formula & space group & system & functional & remark & ω_max(Γ) [cm⁻¹] & measured \\
\hline
AlMoNbTi & #216 & - & GGA-PBE & without LO-TO splitting & 321 & - \\
CaFNSr & #160 & (0001) in-plane biaxial strain of +0.5% & GGA-PBEsol & without LO-TO splitting & 447 & - \\
GeO8SiSn2 & #12 & - & SevenNet-0 (machine-learned potential) & without LO-TO splitting & 789 & - \\
Se2Ti & - & 2D sheet, both in-plane lattice constants changed by -1.5% & r²SCAN & without LO-TO splitting & 323 & - \\
Mg2SbBr & R3m & - & PBE+D3(BJ) & without LO-TO splitting & 297 & - \\
HgN2Ti2 & #99 & - & PET-OMAD-S (machine-learned potential) & without LO-TO splitting & 657 & - \\
CuO4SnSr & #107 & - & MACE-MPA-0 (machine-learned potential) & without LO-TO splitting & 587 & - \\
HgCdSeTe & Amm2 & - & PET-OMat-S (machine-learned potential) & without LO-TO splitting & 147 & - \\
HgNi2Si & #123 & 8 GPa & GGA-PBE & without LO-TO splitting & 335 & - \\
Ga2Sr & #191 & uniaxially strained by -4.5% along [1-100], zero transverse strain & optB88-vdW & without LO-TO splitting & 248 & - \\
alpha-Li2O & - & (001) in-plane biaxial strain of +3.6% & r2SCAN+D3(BJ) & doubtful; without LO-TO splitting & 567 & unstrained Li2O (antifluorite, Fm-3m): highest zone-centre phonon = 520 cm⁻¹ (powder, Raman spectroscopy) \\
HRb & #225 & in the CsH lattice & GGA-PBEsol & without LO-TO splitting & 298 & - \\
GeSi3Ti2V2 & #6 & - & MACE-MPA-0 (machine-learned potential) & without LO-TO splitting & 438 & - \\
LaTiAl4 & P6/mmm & - & PET-MAD-S 1.6 (machine-learned potential) & without LO-TO splitting & 366 & - \\
hexagonal perovskite Cl3NiRb & - & - & r²SCAN & without LO-TO splitting & 288 & - \\
RuNiGe2 & P4/mmm & -1.5% biaxial strain in the (001) plane & SevenNet-0 (machine-learned potential) & without LO-TO splitting & 182 & - \\
1T-Se2Ta & #164 & (0001) in-plane biaxial strain of -4.5% & PBE+D3(BJ) & without LO-TO splitting & 283 & - \\
ReSSe & - & 2D sheet & GGA-PBEsol & without LO-TO splitting & 377 & - \\
Hg3SeTe3Zn & #160 & - & PET-MAD-S 1.6 (machine-learned potential) & without LO-TO splitting & 211 & - \\
TaNbP2 & Imm2 & +1% uniaxial strain along [010], other dimensions held & MACE-MPA-0 (machine-learned potential) & without LO-TO splitting & 302 & - \\
AuNiPdSn & #156 & - & PET-OMat-S (machine-learned potential) & without LO-TO splitting & 240 & - \\
wurtzite CSi & - & under uniaxial strain of -1.5% in the [11-20] direction & SevenNet-l3i5 (machine-learned potential) & without LO-TO splitting & 791 & unstrained CSi (3-layer polytype, F-43m): highest zone-centre phonon = 795 cm⁻¹ (Raman) \\
AlAsInSb & #25 & (100) in-plane biaxial strain of -0.75% & GGA-PBE & without LO-TO splitting & 317 & - \\
rutile FeF2 & P42/mnm & +3.38% shear strain between [110] and [001] & MACE-MPA-0 (machine-learned potential) & without LO-TO splitting & 397 & unstrained FeF2 (P42/mnm): highest zone-centre phonon = 496 cm⁻¹ (polarized Raman scattering at room temperature) \\